Relaxed structures from a DFT study of interstitial Cl in WO3 (P21/c)

They can include metastable forms and reference structures, such as a clean host or a free molecule. Learned potentials proposed many of the starting structures, and made any amorphous part.

A periodic cell (ClO120W40, charge +3), relaxed in r2SCAN:
161
Lattice="5.0934 -10.3897 7.7434 -10.3788 -5.1948 -7.7494 5.4774 -10.3897 -7.7316" pbc="T T T"
W -3.596 -14.361 -13.823
O -3.661 -14.621 -11.659
O -1.08 -16.587 -11.565
O -6.36 -11.364 -11.558
O 0.017 -18.378 -9.95
W -3.713 -14.172 -9.96
W 1.535 -14.174 -9.946
O -5.251 -13.198 -9.94
O 0.03 -13.174 -9.943
O -2.562 -12.788 -9.935
O -2.572 -18.043 -9.796
O -4.811 -15.808 -9.466
O 0.474 -15.779 -9.48
O -4.828 -10.607 -9.457
W -1.087 -21.995 -9.372
W -1.051 -16.781 -9.403
O -2.22 -15.397 -9.414
W -6.359 -11.624 -9.383
W -1.059 -11.573 -9.388
O -2.222 -10.198 -9.402
O -2.282 -20.601 -9.317
O -7.511 -10.216 -9.326
O 1.449 -19.172 -7.778
O -3.795 -13.951 -7.792
O 1.471 -13.949 -7.775
O -3.84 -8.793 -7.788
O -1.097 -22.416 -7.672
O -1.035 -17.159 -7.69
O 4.219 -12.072 -7.687
O -6.35 -12.044 -7.68
O -1.108 -12.012 -7.689
O -6.342 -6.781 -7.703
O 2.601 -20.97 -6.066
W 1.432 -19.598 -6.076
O -2.681 -15.765 -6.093
O 2.608 -15.749 -6.071
W -3.807 -14.367 -6.089
W 1.448 -14.363 -6.071
O -2.695 -10.588 -6.064
O 2.607 -10.56 -6.118
O 5.227 -10.174 -6.072
W -3.854 -9.203 -6.082
W 1.433 -9.168 -6.079
O -7.939 -5.369 -6.097
O -0.101 -20.582 -6.025
O -0.091 -15.363 -6.003
O 5.221 -15.355 -5.969
O -5.395 -10.185 -6.022
O -0.088 -10.183 -6.036
O -5.33 -4.976 -6.023
W 4.157 -11.787 -5.775
O -2.366 -18.342 -5.727
O 2.94 -18.369 -5.587
W -1.133 -16.948 -5.556
O -2.33 -13.174 -5.562
O 2.974 -13.14 -5.579
O -7.603 -7.97 -5.644
O -2.346 -7.981 -5.609
O 2.948 -7.974 -5.563
O 2.965 -23.547 -5.546
O 0.366 -23.182 -5.501
W -1.139 -22.196 -5.511
O 0.336 -17.99 -5.52
W 4.105 -16.997 -5.529
O -4.919 -12.792 -5.496
O 0.36 -12.775 -5.535
O 5.638 -12.766 -5.498
W -6.419 -11.798 -5.513
W -1.154 -11.767 -5.522
O -4.925 -7.59 -5.534
O 0.336 -7.601 -5.51
W -6.423 -6.578 -5.543
W -1.186 -6.603 -5.501
O 6.865 -14.635 -3.967
O 1.427 -19.801 -3.911
O -3.879 -14.627 -3.913
O 1.444 -14.575 -3.924
O 4.02 -11.219 -3.917
O -3.853 -9.407 -3.913
O 1.435 -9.427 -3.9
O -3.824 -4.18 -3.92
O 4.069 -21.725 -3.812
O -1.293 -16.611 -3.84
O 4.001 -16.582 -3.828
O -1.228 -11.353 -3.818
O -6.565 -11.347 -3.819
O -1.308 -6.221 -3.791
O 5.192 -13.153 -2.421
W 6.659 -14.231 -2.267
W 1.317 -19.413 -2.203
W 6.607 -19.376 -2.199
O -0.178 -18.379 -2.209
O 5.098 -18.387 -2.217
O 7.793 -17.998 -2.15
W -3.926 -14.174 -2.217
W 1.355 -14.177 -2.218
O -5.454 -13.179 -2.19
O -0.14 -13.164 -2.195
O -2.755 -12.799 -2.198
O 2.582 -12.813 -2.178
W -3.957 -9.006 -2.207
W 1.31 -8.984 -2.202
O -0.185 -7.991 -2.211
O -0.151 -2.796 -2.222
O -2.78 -18 -2.091
O 2.51 -18.014 -2.12
W 4.045 -11.48 -2.132
O -2.785 -7.608 -2.119
O 2.516 -7.615 -2.146
O -2.757 -2.387 -2.15
W 1.334 -3.768 -1.928
O 5.521 -15.766 -1.803
O 5.575 -20.98 -1.67
W -1.236 -16.767 -1.666
W 3.989 -16.813 -1.676
O -5.024 -15.79 -1.679
O 0.28 -15.77 -1.739
O -2.416 -15.395 -1.683
O 2.84 -15.418 -1.683
W -1.26 -11.578 -1.65
O -5.052 -10.586 -1.707
O 0.276 -10.585 -1.676
O -2.429 -10.205 -1.663
O 2.898 -10.206 -1.654
W -1.301 -6.392 -1.656
O 0.262 -5.404 -1.732
O 8.164 -20.567 -1.575
O -2.417 -4.982 -1.646
O -3.966 -13.935 -0.051
O 4.129 -12.228 -0.053
O 6.54 -19.123 -0.035
O 1.338 -13.946 -0.042
O 6.066 -13.897 0.036
Cl 4.472 -13.77 -0.003
O -1.301 -12.013 0.049
O 1.289 -8.751 -0.048
O 1.223 -3.531 -0.025
O 4.043 -17.119 0.058
O -1.274 -6.786 0.059
O 2.446 -10.556 1.631
O 2.404 -5.402 1.603
O 7.686 -15.761 1.674
O 2.46 -15.719 1.686
W 1.272 -14.344 1.676
O -0.262 -10.176 1.697
O 5.011 -10.19 1.687
W 1.264 -9.169 1.654
W 1.287 -4.029 1.735
O 5.055 -15.384 1.936
W 6.597 -14.438 2.159
O 2.765 -13.079 2.187
O 0.169 -12.771 2.201
W -1.337 -11.756 2.218
O 2.761 -7.969 2.182
O 0.158 -7.591 2.208
W 3.944 -11.691 2.307
O 5.416 -12.755 2.374
O 1.257 -9.433 3.838
O 6.676 -14.641 3.942
O 3.812 -11.248 4.002
W 3.815 -11.545 6.04

A periodic cell (ClO120W40, atomic moments summing to 0.9 μB), relaxed in r2SCAN with forces of up to 0.11 eV/Å left:
161
Lattice="5.0934 -10.3897 7.7434 -10.3788 -5.1948 -7.7494 5.4774 -10.3897 -7.7316" pbc="T T T"
W -3.647 -14.383 -13.825
O -3.678 -14.596 -11.67
O -1.023 -16.568 -11.553
O -6.278 -11.356 -11.572
W -3.726 -14.185 -9.961
O 0.005 -18.388 -9.917
O -2.586 -17.989 -9.925
W 1.556 -14.191 -9.922
O -5.263 -13.203 -9.926
O 0.028 -13.196 -9.889
O -2.58 -12.788 -9.914
O -4.778 -15.792 -9.454
W -1.058 -21.993 -9.41
O -2.222 -20.596 -9.447
W -1.057 -16.785 -9.397
O 0.473 -15.797 -9.41
O -2.205 -15.382 -9.435
W -6.333 -11.598 -9.415
W -1.055 -11.591 -9.388
O -4.806 -10.609 -9.414
O -7.485 -10.194 -9.435
O -2.214 -10.193 -9.412
O 1.505 -19.166 -7.791
O -3.762 -13.968 -7.794
O 1.531 -13.971 -7.772
O -3.775 -8.762 -7.786
O -1.124 -22.399 -7.701
O -1.127 -17.205 -7.691
O -6.423 -12.033 -7.715
O -1.13 -12.017 -7.683
O 4.138 -12.01 -7.673
O -6.41 -6.812 -7.693
O -0.114 -20.551 -6.065
W 1.423 -19.57 -6.082
O 5.208 -15.39 -6.065
W -3.815 -14.37 -6.086
W 1.448 -14.382 -6.063
O -2.675 -10.574 -6.053
O -5.361 -10.207 -6.079
O -0.072 -10.181 -6.073
O 5.207 -10.183 -6.06
W -3.857 -9.194 -6.082
W 1.455 -9.181 -6.085
O -7.965 -5.392 -6.059
O 2.541 -20.995 -6.024
O -2.649 -15.772 -6.05
O 2.61 -15.784 -6.024
O -0.066 -15.38 -6.048
O 2.61 -10.582 -6.037
O -5.371 -4.991 -6.022
O 2.945 -23.566 -5.552
O 0.369 -23.167 -5.574
O -2.295 -18.4 -5.555
O 2.977 -18.393 -5.562
O 0.381 -17.962 -5.562
O -2.318 -13.175 -5.551
O -4.941 -12.813 -5.581
O 0.368 -12.776 -5.566
O 5.653 -12.785 -5.568
W -6.475 -11.813 -5.553
O -4.93 -7.592 -5.569
O 0.373 -7.584 -5.575
W -1.151 -22.174 -5.534
W -1.167 -16.985 -5.53
W 4.12 -16.989 -5.538
O 2.97 -13.181 -5.537
W -1.156 -11.774 -5.543
W 4.126 -11.787 -5.53
O -7.613 -7.988 -5.546
O -2.319 -7.982 -5.544
O 2.977 -7.985 -5.544
W -6.459 -6.597 -5.528
W -1.16 -6.597 -5.524
O 1.394 -19.799 -3.91
O -3.879 -14.627 -3.911
O 1.399 -14.578 -3.908
O 6.681 -14.615 -3.909
O -3.9 -9.404 -3.934
O 1.405 -9.402 -3.948
O -3.875 -4.207 -3.903
O 4.03 -21.777 -3.775
O -1.213 -16.576 -3.821
O 4.098 -16.593 -3.827
O -6.504 -11.397 -3.844
O -1.222 -11.371 -3.834
O 4.097 -11.378 -3.82
O -1.188 -6.169 -3.818
W 1.358 -19.389 -2.201
W 6.639 -19.386 -2.207
O -0.177 -18.402 -2.166
O -2.772 -17.993 -2.194
O 2.511 -17.993 -2.186
O 7.802 -17.996 -2.185
W -3.932 -14.214 -2.207
W 1.362 -14.187 -2.193
W 6.648 -14.197 -2.201
O -5.45 -13.203 -2.184
O 5.119 -13.194 -2.173
O -2.769 -12.805 -2.197
W -3.943 -8.984 -2.226
W 1.371 -8.975 -2.248
O -0.166 -7.982 -2.221
O -2.78 -7.598 -2.2
O 2.517 -7.574 -2.241
W 1.368 -3.812 -2.2
O -2.764 -2.407 -2.18
O 5.108 -18.391 -2.138
O -0.156 -13.175 -2.128
O 2.527 -12.8 -2.143
O -0.164 -2.827 -2.134
O 0.22 -10.545 -1.773
O 2.915 -10.164 -1.761
O 5.566 -20.99 -1.666
O 8.173 -20.598 -1.721
W -1.246 -16.797 -1.661
W 4.036 -16.795 -1.65
O 0.274 -15.801 -1.704
O 5.553 -15.79 -1.667
O -2.406 -15.398 -1.694
O 2.874 -15.401 -1.717
W -1.3 -11.593 -1.682
W 4.077 -11.582 -1.671
O -5.023 -10.595 -1.708
O -2.446 -10.194 -1.72
W -1.238 -6.404 -1.669
O 0.288 -5.412 -1.66
O -2.4 -5.005 -1.694
O -5 -15.794 -1.643
O -3.951 -13.957 -0.053
O 1.291 -8.612 -0.072
O 6.634 -19.157 -0.046
O 1.316 -14.068 -0.021
O 6.616 -13.975 -0.04
O 4.066 -11.962 0.048
O -1.35 -11.941 0.044
O -1.324 -6.835 0.034
O 1.341 -3.577 -0.042
O 3.942 -17.188 0.061
Cl 1.411 -11.33 0.264
W 1.178 -9.2 1.589
O 7.689 -15.807 1.694
O 5.012 -15.377 1.682
W 1.244 -14.396 1.706
W 6.549 -14.406 1.664
O 5.075 -10.22 1.7
O 2.419 -5.382 1.689
W 1.25 -3.996 1.661
O 2.413 -15.772 1.754
O -0.415 -10.074 1.827
O 2.549 -10.454 1.975
O 0.185 -7.598 2.135
O 2.785 -13.143 2.18
O 0.114 -12.797 2.229
O 5.509 -12.801 2.202
W -1.391 -11.771 2.242
O 2.721 -7.972 2.157
W 4.003 -11.799 2.257
O 6.497 -14.626 3.836
O 1.167 -9.374 3.82
O 3.994 -11.431 3.975
W 3.853 -11.603 6.094

A periodic cell (ClO120W40, charge +2, atomic moments summing to 0.9 μB), relaxed in r2SCAN with forces of up to 0.15 eV/Å left:
161
Lattice="5.0934 -10.3897 7.7434 -10.3788 -5.1948 -7.7494 5.4774 -10.3897 -7.7316" pbc="T T T"
W -3.552 -14.501 -13.805
O -1.024 -16.589 -11.563
O -3.579 -14.652 -11.639
O -6.529 -11.345 -11.645
O -5.238 -13.212 -9.981
O 0.034 -18.421 -9.931
O -2.568 -18.015 -9.9
W -3.733 -14.279 -9.908
W 1.551 -14.214 -9.938
O 0.031 -13.22 -9.907
O -2.556 -12.872 -9.797
O -4.823 -10.622 -9.559
W -1.058 -21.985 -9.386
O -2.21 -20.597 -9.365
W -1.037 -16.83 -9.39
O -4.822 -15.829 -9.447
O 0.48 -15.821 -9.432
O -2.21 -15.443 -9.391
W -6.369 -11.607 -9.423
W -1.052 -11.625 -9.382
O -7.508 -10.208 -9.418
O -2.23 -10.246 -9.445
O 1.494 -19.193 -7.785
O -3.824 -14.027 -7.775
O 1.482 -13.975 -7.767
O -3.8 -8.823 -7.786
O -1.088 -17.227 -7.679
O -6.343 -11.986 -7.712
O -1.059 -11.993 -7.664
O 4.211 -11.994 -7.656
O -6.344 -6.848 -7.682
O -1.035 -22.394 -7.649
W 1.431 -19.553 -6.072
W -3.863 -14.398 -6.056
W 1.414 -14.351 -6.058
O -2.682 -10.625 -6.063
O 2.603 -10.613 -6.061
W -3.815 -9.217 -6.07
W 1.45 -9.223 -6.075
O -7.968 -5.518 -6.145
O 2.589 -20.987 -6.013
O -0.098 -20.572 -6.018
O -2.697 -15.802 -6.033
O 2.592 -15.777 -6.042
O -0.086 -15.376 -6.024
O 5.202 -15.359 -6.018
O -5.364 -10.174 -6.01
O -0.091 -10.179 -6
O -5.377 -4.993 -6.028
O 5.215 -10.136 -5.944
O 3.035 -23.645 -5.647
W -1.49 -21.983 -5.646
O -2.314 -18.414 -5.582
O 2.986 -18.37 -5.596
O 0.376 -17.967 -5.57
O -2.295 -13.209 -5.577
O 2.994 -13.2 -5.556
O -4.898 -12.764 -5.552
O -7.543 -8.035 -5.566
O -2.266 -8.03 -5.576
O 3.018 -8.022 -5.642
W -1.181 -16.99 -5.531
W 4.06 -16.912 -5.524
O 0.392 -12.771 -5.524
O 5.685 -12.764 -5.522
W -6.436 -11.783 -5.53
W -1.167 -11.801 -5.52
W 4.138 -11.799 -5.505
O -4.844 -7.591 -5.525
O 0.42 -7.564 -5.544
W -6.384 -6.647 -5.526
W -1.13 -6.622 -5.524
O 0.459 -23.075 -5.333
Cl 1.223 -22.281 -4.197
O 1.473 -19.697 -3.913
O -3.857 -14.595 -3.902
O 1.425 -14.618 -3.902
O 6.72 -14.615 -3.898
O -3.829 -9.434 -3.927
O 1.454 -9.406 -3.922
O -3.859 -4.226 -3.916
O 4.049 -21.848 -3.829
O -1.237 -16.6 -3.82
O 4.033 -16.56 -3.809
O -6.529 -11.398 -3.817
O -1.247 -11.4 -3.811
O 4.037 -11.386 -3.801
O -1.219 -6.203 -3.819
W 1.36 -19.37 -2.178
W 6.633 -19.392 -2.189
O -0.171 -18.401 -2.176
O 5.116 -18.385 -2.182
O -2.769 -18.005 -2.151
W -3.943 -14.207 -2.19
W 1.347 -14.225 -2.192
W 6.63 -14.195 -2.196
O -5.459 -13.208 -2.173
O -0.167 -13.214 -2.171
O 5.107 -13.208 -2.183
W -3.909 -9.018 -2.222
W 1.348 -9.021 -2.212
O -0.163 -8.014 -2.197
O -2.764 -7.619 -2.169
W 1.341 -3.806 -2.203
O -0.17 -2.802 -2.186
O 2.519 -17.986 -2.092
O 7.806 -18 -2.106
O -2.77 -12.817 -2.123
O 2.51 -12.813 -2.148
O 2.527 -7.631 -2.14
O -2.763 -2.43 -2.146
O 5.558 -21.004 -1.728
O -5.014 -15.807 -1.714
O 0.28 -15.815 -1.7
O 5.584 -15.802 -1.675
O 2.895 -15.396 -1.662
W -1.248 -11.612 -1.661
O -5.001 -10.623 -1.73
O 0.287 -10.618 -1.721
O -2.399 -10.213 -1.677
W -1.244 -6.408 -1.66
O 0.285 -5.411 -1.707
O -2.406 -5.021 -1.674
O 8.15 -20.6 -1.634
W -1.259 -16.806 -1.642
W 4.051 -16.788 -1.63
O -2.412 -15.413 -1.644
W 3.996 -11.624 -1.64
O 2.87 -10.21 -1.65
O 6.549 -19.202 -0.039
O -4.021 -13.992 -0.01
O 1.317 -14.006 -0.03
O 6.513 -13.896 -0.023
O 1.254 -8.756 -0.04
O -1.279 -6.807 0.05
O 1.307 -3.582 -0.033
O 4.023 -17.192 0.08
O -1.267 -11.986 0.06
O 3.968 -12.007 0.075
O 7.526 -15.771 1.627
O 2.405 -15.829 1.695
O 4.956 -15.312 1.734
W 1.273 -14.432 1.675
W 6.343 -14.151 1.704
O 2.346 -10.58 1.697
O -0.285 -10.16 1.732
O 4.983 -10.159 1.744
W 1.169 -9.054 1.681
O 2.41 -5.407 1.688
W 1.267 -3.995 1.673
O 2.801 -8.007 2.137
O 2.797 -13.212 2.198
O 0.226 -12.774 2.185
O 5.436 -12.66 2.213
W -1.292 -11.812 2.181
W 3.74 -11.671 2.22
O 0.185 -7.532 2.188
O 6.503 -14.575 3.819
O 1.25 -9.376 3.827
O 3.783 -11.337 3.938
W 3.828 -11.599 6.107

A periodic cell (ClO48W16, charge -1), relaxed in r2SCAN with forces of up to 0.17 eV/Å left:
65
Lattice="0 -10.3897 0 10.5708 0 0.0118 5.0934 -5.1948 7.7434" pbc="T T T"
O 4.112 -6.816 0.057
O 9.087 -6.795 0.077
O 3.884 -1.582 0.067
O 9.389 -1.579 0.056
Cl 1.274 -7.024 0.208
W 1.236 -9.003 1.539
O 7.749 -10.527 1.663
O 5.05 -10.163 1.683
W 6.561 -9.164 1.672
O 5.082 -4.989 1.712
O 10.363 -5.006 1.739
W 1.276 -3.961 1.699
W 6.521 -3.851 1.66
O 10.31 -10.114 1.779
O 2.542 -5.252 1.765
O 7.735 -5.276 1.753
O 2.465 -10.468 1.892
O 8.084 -2.704 2.133
O 5.447 -2.34 2.117
W 3.843 -11.672 2.236
W 9.286 -11.705 2.213
O 2.817 -7.962 2.181
W 3.99 -6.554 2.222
O 10.78 -2.366 2.244
O 7.986 -7.934 2.272
O 5.485 -7.581 2.255
W 9.138 -6.527 2.262
O 2.759 -2.729 2.256
O 10.594 -7.652 2.368
O 11.802 -9.361 3.817
O 6.479 -4.148 3.799
O 9.165 -11.357 3.936
O 6.508 -9.487 3.856
O 3.832 -6.182 3.925
O 11.79 -4.281 3.869
O 3.948 -11.375 3.968
O 9.16 -6.106 3.961
O 7.651 -12.86 5.536
O 12.881 -12.815 5.526
W 11.721 -8.989 5.514
O 10.167 -8.019 5.546
W 6.446 -3.822 5.519
O 4.904 -13.247 5.637
O 10.218 -13.237 5.573
W 6.458 -9.048 5.555
O 4.895 -8.069 5.557
O 7.593 -7.641 5.557
O 12.87 -7.585 5.596
W 11.764 -3.856 5.57
O 5.37 -5.495 5.826
O 8 -5.039 5.923
O 10.647 -10.597 6.013
O 13.212 -10.213 6.029
W 9.168 -11.644 6.08
W 14.362 -11.609 6.109
O 5.292 -10.586 6.091
O 7.937 -10.279 6.083
W 9.128 -6.417 6.092
W 14.441 -6.45 6.065
O 10.665 -5.433 6.126
O 13.269 -5.022 6.096
O 6.44 -14.736 7.599
O 11.709 -13.919 7.711
O 6.417 -8.771 7.722
O 11.669 -8.751 7.672

A periodic cell (ClO48W16, charge -1), relaxed in r2SCAN with forces of up to 0.22 eV/Å left:
65
Lattice="0 -10.3897 0 10.5708 0 0.0118 5.0934 -5.1948 7.7434" pbc="T T T"
O 3.836 -6.538 0.033
O 9.421 -6.765 0.07
O 4.179 -1.59 0.079
O 9.147 -1.551 0.051
Cl 4.317 -9.118 0.218
W 6.245 -9.007 1.573
O 10.324 -10.179 1.692
W 1.285 -9.216 1.698
O 7.717 -5.412 1.671
O 5.024 -4.969 1.672
W 6.57 -4.016 1.668
W 11.635 -3.815 1.683
O 2.453 -10.604 1.768
O 7.642 -10.528 1.782
O 2.33 -5.342 1.798
O 10.256 -4.988 1.825
O 2.757 -2.83 1.989
O 8.012 -7.984 2.054
O 5.453 -7.446 2.101
O 10.692 -2.32 2.087
W 8.998 -11.617 2.176
O 5.175 -10.391 2.2
O 10.753 -7.627 2.229
W 9.203 -6.661 2.212
W 3.741 -6.408 2.203
O 8.052 -2.791 2.216
W 3.955 -11.864 2.257
O 2.759 -7.933 2.269
O 5.444 -2.523 2.295
O 6.562 -9.119 3.783
O 11.813 -4.036 3.819
O 9.158 -11.322 3.911
O 11.831 -9.469 3.864
O 9.096 -6.314 3.94
O 3.921 -6.097 3.921
O 6.543 -4.288 3.851
O 3.712 -11.595 3.974
W 6.423 -8.92 5.511
O 12.866 -7.562 5.524
O 4.957 -13.269 5.633
O 10.228 -13.119 5.59
O 7.622 -12.801 5.562
W 11.927 -9.1 5.581
O 10.221 -8.071 5.607
O 4.845 -7.985 5.55
W 6.629 -3.93 5.565
W 11.738 -3.738 5.556
O 12.883 -12.728 5.687
O 5.384 -10.608 5.85
O 7.578 -7.548 5.756
O 7.935 -10.13 5.917
O 10.708 -5.421 5.899
O 13.289 -4.965 5.929
W 9.105 -11.505 6.047
O 7.996 -5.075 5.979
W 3.99 -11.753 6.054
O 10.656 -10.575 6.073
O 13.318 -10.197 6.063
W 9.295 -6.559 6.071
W 14.412 -6.36 6.076
O 5.386 -5.421 6.113
O 11.998 -14.062 7.658
O 6.464 -14.006 7.728
O 6.24 -8.871 7.658
O 11.734 -8.751 7.708

A periodic cell (ClO120W40, charge -1), relaxed in r2SCAN with forces of up to 0.13 eV/Å left:
161
Lattice="5.0934 -10.3897 7.7434 -10.3788 -5.1948 -7.7494 5.4774 -10.3897 -7.7316" pbc="T T T"
W -3.739 -14.273 -13.824
O -3.713 -14.581 -11.686
O -0.987 -16.55 -11.576
O -6.346 -11.361 -11.591
O -2.54 -17.968 -10.026
W -3.739 -14.176 -9.979
O -2.586 -12.778 -9.974
O 0.009 -18.407 -9.896
W 1.546 -14.184 -9.933
O -5.28 -13.195 -9.939
O 0.007 -13.211 -9.909
O -2.167 -20.597 -9.545
O -4.784 -15.773 -9.467
O -2.202 -15.37 -9.473
O -4.836 -10.608 -9.464
O -7.517 -10.193 -9.453
W -1.047 -22.009 -9.43
W -1.057 -16.777 -9.431
O 0.487 -15.807 -9.434
W -6.359 -11.599 -9.437
W -1.066 -11.601 -9.404
O 0.469 -10.618 -9.393
O -2.224 -10.21 -9.445
O 1.5 -19.205 -7.779
O 1.497 -13.968 -7.785
O -3.755 -13.949 -7.812
O -3.799 -8.813 -7.813
O -1.184 -22.387 -7.716
O -1.15 -17.19 -7.721
O -6.423 -12.019 -7.729
O -1.174 -12.04 -7.707
O 4.163 -12.036 -7.685
O -6.417 -6.776 -7.711
O -0.064 -20.605 -6.057
W 1.438 -19.6 -6.069
O -2.681 -15.773 -6.08
O -0.081 -15.4 -6.059
W -3.81 -14.356 -6.101
W 1.384 -14.345 -6.068
O 2.618 -10.609 -6.061
O -0.07 -10.252 -6.126
O -5.391 -10.183 -6.062
O 5.221 -10.208 -6.096
W 1.448 -9.222 -6.088
W -3.889 -9.128 -6.085
O -5.31 -4.988 -6.061
O 2.631 -20.967 -6.028
O 2.595 -15.761 -6.015
O 5.2 -15.37 -6.039
O -2.711 -10.592 -6.014
O -7.943 -5.334 -6.018
O 0.308 -23.175 -5.638
W -1.336 -22.078 -5.575
O -2.384 -18.372 -5.609
O 2.965 -18.373 -5.561
O 0.342 -17.999 -5.592
W -1.204 -17.024 -5.562
O 2.975 -13.193 -5.556
O -4.887 -12.752 -5.6
O 0.342 -12.785 -5.59
O 5.666 -12.783 -5.564
W -6.427 -11.782 -5.559
O -7.611 -7.983 -5.567
O -2.358 -8.027 -5.609
O 2.93 -8.004 -5.55
O -4.958 -7.581 -5.636
W -6.531 -6.528 -5.565
O 2.969 -23.548 -5.54
W 4.059 -16.937 -5.534
O -2.311 -13.193 -5.532
W 4.133 -11.807 -5.54
W -1.214 -11.736 -5.541
O 0.299 -7.756 -5.498
W -1.151 -6.642 -5.458
O 1.406 -19.789 -3.922
O -3.875 -14.607 -3.924
O 1.403 -14.565 -3.919
O 6.694 -14.603 -3.944
O 1.363 -9.463 -3.926
O -3.899 -9.389 -3.915
O -3.872 -4.2 -3.912
O 4.123 -21.753 -3.82
O -1.237 -16.597 -3.849
O 4.073 -16.596 -3.816
O -6.464 -11.404 -3.844
O -1.185 -11.353 -3.827
O 4.089 -11.372 -3.834
O -1.348 -6.323 -3.741
W 1.357 -19.384 -2.207
W 6.649 -19.412 -2.195
O -0.177 -18.39 -2.18
O 5.105 -18.421 -2.151
O 2.529 -18.018 -2.155
O 7.789 -18.006 -2.194
W -3.909 -14.196 -2.217
W 1.377 -14.204 -2.199
W 6.687 -14.176 -2.236
O -5.462 -13.225 -2.183
O -0.142 -13.194 -2.153
O 5.195 -13.141 -2.166
O -2.768 -12.786 -2.213
W -3.949 -9.01 -2.196
W 1.335 -8.998 -2.231
O -0.197 -8.025 -2.155
O 2.478 -7.587 -2.224
W 1.361 -3.792 -2.224
O -0.193 -2.805 -2.191
O -2.781 -2.398 -2.185
O -2.788 -17.96 -2.145
O 2.568 -12.824 -2.134
O -2.806 -7.614 -2.098
O 5.617 -15.827 -1.772
O 2.858 -15.472 -1.768
O 2.889 -10.155 -1.783
O 0.264 -5.412 -1.752
O 8.162 -20.597 -1.675
W -1.251 -16.79 -1.683
O -4.998 -15.798 -1.663
O 0.276 -15.791 -1.715
O -2.394 -15.372 -1.721
W -1.24 -11.597 -1.661
W 4.046 -11.538 -1.687
O -4.986 -10.639 -1.688
O 0.293 -10.609 -1.659
O -2.393 -10.206 -1.705
W -1.267 -6.399 -1.651
O -2.408 -4.996 -1.671
W 4.088 -16.81 -1.64
O 6.957 -13.974 -0.107
O -3.95 -13.942 -0.069
O 1.339 -8.758 -0.059
O 1.302 -3.59 -0.055
O 6.607 -19.153 -0.041
O 1.373 -14.015 -0.034
O -1.325 -12.018 0.044
O 3.946 -11.748 0.048
O 4.031 -17.193 0.081
O -1.298 -6.797 0.065
Cl 4.366 -14.308 0.224
W 6.338 -14.262 1.537
O -0.26 -10.176 1.649
O 7.673 -15.748 1.71
W 1.287 -14.392 1.687
O 5.02 -10.114 1.723
W 1.198 -9.095 1.657
O 2.409 -5.402 1.678
W 1.257 -4.004 1.653
O 2.469 -15.774 1.787
O 2.404 -10.524 1.754
O 5.207 -15.632 2.145
O 2.776 -13.095 2.243
O 0.198 -12.777 2.151
O 5.475 -12.686 2.153
W -1.336 -11.791 2.203
W 3.858 -11.653 2.233
O 2.785 -7.982 2.177
O 0.174 -7.559 2.153
O 6.56 -14.487 3.814
O 1.185 -9.414 3.825
O 3.903 -11.304 3.951
W 3.864 -11.604 6.089

A periodic cell (ClO48W16, charge -1), relaxed in r2SCAN with forces of up to 0.26 eV/Å left:
65
Lattice="0 -10.3897 0 10.5708 0 0.0118 5.0934 -5.1948 7.7434" pbc="T T T"
O 6.519 -8.782 0.015
O 9.208 -6.874 0.046
O 3.875 -1.647 0.044
O 4.047 -6.527 0.067
O 9.303 -1.61 0.075
Cl 3.561 -9.049 0.231
W 1.59 -9.069 1.551
O 7.752 -10.555 1.671
W 6.531 -9.204 1.726
O 2.409 -5.35 1.679
O 7.715 -5.41 1.696
O 10.297 -5.047 1.68
W 1.216 -3.986 1.672
W 6.736 -3.889 1.671
O 5.115 -10.342 1.829
O 10.431 -10.206 1.784
O 5.081 -4.964 1.784
O 2.316 -10.733 1.867
O 10.707 -7.677 2.13
O 8.085 -2.753 2.129
W 3.905 -11.853 2.248
W 9.365 -11.585 2.195
O 7.998 -7.995 2.234
W 9.249 -6.651 2.201
O 5.414 -2.465 2.166
O 2.655 -7.775 2.348
O 5.356 -7.633 2.255
W 4.028 -6.384 2.254
O 2.75 -2.872 2.25
O 10.722 -2.437 2.256
O 11.829 -9.362 3.809
O 6.514 -4.143 3.807
O 9.128 -11.324 3.923
O 6.461 -9.467 3.857
O 9.226 -6.239 3.912
O 11.726 -4.275 3.883
O 3.885 -11.419 3.955
O 3.88 -6.037 3.972
O 4.853 -13.219 5.511
W 11.778 -9.015 5.514
O 4.848 -8.013 5.547
O 7.558 -7.653 5.529
W 6.446 -3.819 5.53
O 10.146 -13.189 5.586
O 12.821 -12.812 5.581
W 6.373 -9.008 5.552
O 10.185 -8.029 5.593
O 12.867 -7.564 5.557
W 11.661 -3.809 5.577
O 7.555 -12.785 5.651
O 7.837 -5.152 5.838
O 10.65 -10.581 5.968
O 7.911 -10.181 6.048
O 13.232 -10.227 6.019
O 5.308 -5.396 6.023
W 14.407 -11.667 6.081
W 9.111 -11.53 6.077
O 5.323 -10.617 6.11
W 9.105 -6.486 6.064
W 14.371 -6.377 6.106
O 10.56 -5.402 6.099
O 13.176 -5.012 6.147
O 6.065 -13.983 7.649
O 11.726 -8.782 7.683
O 6.348 -8.739 7.71
